HgMgO3Sn (Pmm2, orthorhombic), external pressure of 12 GPa; AM05 (remark: doubtful); computed band gap: 0.00 eV
As2B3P (Imm2, orthorhombic); GFN1-xTB (tight binding); lowest optical phonon at the zone centre (negative if imaginary): 171.6 cm⁻¹
perovskite strontium cobaltate; GGA-PBE; net moment: 0.52 μB/atom; vs measured: saturation moment per atom = 0.5 μB (cubic perovskite)
Ti3Cu (Pm-3n), on the lattice of Ti3Au; WC (remark: doubtful: the average over energy may be far from the value at the Fermi level itself, and can even change the other way); density of states within about 0.2 eV of the Fermi level: 1.343 states/eV per atom
AlAsIn2P2 (P3m1, trigonal); GGA-PBE; elastic constant C13: 32.30 GPa; elastic constant C33: 122.2 GPa; elastic constant C44: 29.51 GPa; Poisson's ratio (Hill average): 0.270; Vickers hardness (empirical estimate): 5.091 GPa; longitudinal speed of sound in a polycrystal: 4.997 km/s
AgGaY2 (P4/mmm, tetragonal), external pressure of 6 GPa; PET-OMat-S (machine-learned potential); lowest optical phonon at the zone centre (negative if imaginary): 105.9 cm⁻¹
ZrPtSi (Pnma), +5.4% shear strain between [001] and [010]; MACE-MPA-0 (machine-learned potential) (remark: without LO-TO splitting); top optical phonon: 354 cm-1
nickel monoaluminide (R-3m, rhombohedral), C2/m symmetry prior to optimization; MEAM (force field); bulk modulus: 137 GPa; vs measured: NiAl (Pm-3m): bulk modulus = 158 GPa